Calculations on Mo3N2 (I4/mmm) with GGA-PBE yield a net spin moment of 0.00 μB/atom.
Calculations on Ba(ClO4)Cl (No. 31) with HSE yield a calculated electronic band gap of 6.95 eV.
With r²SCAN, we obtain for TiCoRhGe (No. 216) a formation energy from the elements of -0.63 eV atom⁻¹.
As measured, Tl2SnCl6 (Fm-3m) has a volume of 27.53 Å³/atom (diffraction). With r2SCAN+rVV10, we obtain for Tl2SnCl6 (No. 225) a V/N of 26.7 A^3/atom.
Calculations on Gd2Y3P4 (No. 164) with r2SCAN+rVV10 yield a D_calc of 5.33 g/cc, a cohesion energy of 5.63 eV atom⁻¹ and a Fermi-level density of states of 0.171 per eV per atom.
With GGA-PBEsol, we obtain for KPt3PbS2 (No. 166) a net spin moment of 0.00 μB/atom.
Calculations on Fe2NBr (No. 33) with r2SCAN+rVV10 yield a largest local moment of 2.94 μ_B, a magnetization of 0.00 T and an E(lowest non-FM order) − E(FM) of -330 meV per magnetic atom.
Calculations on Hf2PdCu (No. 38) with GGA-PBE yield a D_calc of 12.10 g/cc, an energy relative to the most stable decomposition products of 43 meV per atom, a cohesion energy of 5.40 eV atom⁻¹ and a Fermi-level density of states of 0.97 per eV per atom.
Calculations on Co3Si4O12 (No. 12) with r2SCAN+U yield a calculated minimum direct band gap of 2.22 eV.
Calculations on NiCr2S4 (No. 12) with HSE yield a calculated electronic band gap of 1.06 eV.
With r²SCAN, we obtain for TlCuAuO4 (No. 15) a formation energy from the elements of -0.59 eV atom⁻¹.
Calculations on monoclinic KClO3 (P21/m) with GGA-PBE yield a net spin moment of 0.00 μB/atom.
Calculations on Ba4ZnTiOs2O12 (No. 166) with r²SCAN yield a formation energy from the elements of -2.46 eV atom⁻¹.
With r²SCAN, we obtain for CsAgF4 (No. 12) a D_calc of 3.94 g/cc and a cohesion energy of 3.06 eV atom⁻¹.
Calculations on In3TiCl2F4 (No. 123) with r2SCAN+U yield a V/N of 21.4 A^3/atom.
With r²SCAN, we obtain for Cs2LiBiF6 (No. 225) (gap: HSE06, wavelength: 589, thickness: 500) a calculated Kane energy parameter of the lowest vertical band-to-band transition of 2.05 eV.
With r²SCAN, we obtain for KAlSiO4 (No. 173) a high-frequency dielectric constant ε∞ (r2SCAN) of 2.36.
With r2SCAN+rVV10, we obtain for In(OH)2F (No. 9) a formation energy from the elements of -1.71 eV atom⁻¹.
Calculations on Nb5Te4 (I4/m) with r²SCAN yield an elastic shear modulus of 41 GPa and a Young's modulus of 105 GPa.
Calculations on I-Cu2WSe4 with r2SCAN+rVV10 yield a formation energy from the elements of -0.36 eV atom⁻¹.
Experimentally, ZnTe (F-43m) has a band gap of 2.25 eV (zinc blende). Calculations on ZnTe (F-43m) with HSEsol yield a calculated electronic band gap of 2.22 eV.
With r²SCAN, we obtain for TlGeCl3 (P63) a V/N of 31.5 A^3/atom.
Calculations on NaYO2 (I41/amd) with r²SCAN yield a D_calc of 4.42 g/cc, an energy relative to the most stable decomposition products of -122 meV per atom and a cohesion energy of 5.77 eV atom⁻¹.
With r2SCAN+U, we obtain for WMoF6 (No. 53) a D_calc of 5.24 g/cc.